Calculated properties

With r²SCAN, we obtain for LaZnAl3 (space group No. 119) an atomic volume of 21 Å³ per atom.
With OFR2, we obtain for Ta2NbN3 (space group P-62c) an atomic volume of 11 Å³ per atom.
Experimentally, MgSiO3 (Pnma) has a volume of 8.13 Å³/atom (diffraction). Calculations on bridgmanite (magnesium metasilicate) (space group No. 62) with GGA-PBEsol yield an atomic volume of 8 Å³ per atom.
With r²SCAN, we obtain for BiSbIn2O6 (space group No. 31) an atomic volume of 14 Å³ per atom.
With PET-OMAD-S (machine-learned potential), we obtain for TiSiC2 (space group No. 160) (external pressure of 1.5 GPa) an atomic volume of 12 Å³ per atom.
Calculations on Zr2NbRh (space group P4/mmm) with SCAN yield an atomic volume of 19 Å³ per atom.
With HSE, we obtain for ordered Cs0.5Rb0.5Te (space group No. 26) (+1% (001) biaxial strain) an atomic volume of 45 Å³ per atom.
Calculations on TaW2Mo (space group Imm2) with AM05 yield an atomic volume of 16 Å³ per atom.
In the lab, Y2C (R-3m) shows a volume of 22.71 Å³/atom (diffraction). Calculations on diyttrium carbide (space group No. 63) with GGA-PBEsol yield an atomic volume of 23 Å³ per atom.
Calculations on zinc-blende aluminum phosphide with r²SCAN yield an atomic volume of 21 Å³ per atom.
In experiments on unstrained CdS (F-43m), the volume is 24.81 Å³/atom (diffraction). Calculations on rock-salt cadmium sulphide (space group No. 225) (+1.5% [001] uniaxial strain) with HSE yield an atomic volume of 20 Å³ per atom.
With r²SCAN+SOC, we obtain for BaInAlGe2 (space group No. 156) an atomic volume of 27 Å³ per atom.
Calculations on Sc4HfAg (space group No. 123) with r²SCAN yield an atomic volume of 23 Å³ per atom.
Calculations on TiSnS2Se2 (space group Pm) (at 4 GPa) with HSE06+D3(BJ) yield an atomic volume of 20 Å³ per atom.
Calculations on Li2AuCl (space group No. 225) with HSEsol yield an atomic volume of 18 Å³ per atom.
Calculations on Nb4VW3Al4 (space group P2/m) with N12 yield an atomic volume of 16 Å³ per atom.